Q: What does DFT-PBE give for tetragonal Co₈MoNb₂Ti in P-4m2 (+1% biaxial strain in the (100) plane)?
A: The atomic volume is 12.6 Å³/atom.

Q: What does PBE+D3(BJ) give for hexagonal MoSSe in P-6m2?
A: The atomic volume is 18.4 Å³/atom.

As measured, TiO2 (I41/amd) has a volume of 11.35 Å³/atom (298 K, diffraction).
Task: estimate the PET-OMat-S+D3(BJ) (machine-learned potential) result for anatase titanium dioxide.
Answer: atomic volume 11.5 Å³/atom

Task: estimate the DFT-PBE result for trigonal HgLiB₂Si₂ in P-3m1 (at 3 GPa).
Answer: atomic volume 14.1 Å³/atom

Q: What does PET-OMAD-S (machine-learned potential) give for PbSnSSe in R3m?
A: The atomic volume is 33.1 Å³/atom.

Q: What does DFT-PBE give for monoclinic GeSi₂ in C2/c?
A: The atomic volume is 21.5 Å³/atom.

Q: What does DFT-PBE give for rhombohedral ordered GeS₀.₅Se₀.₅ in R-3m?
A: The atomic volume is 21.3 Å³/atom.

Q: What does DFT-PBEsol give for monoclinic WSnO₅ in Pm (+0.75% biaxial strain in the (001) plane)?
A: The atomic volume is 13.8 Å³/atom.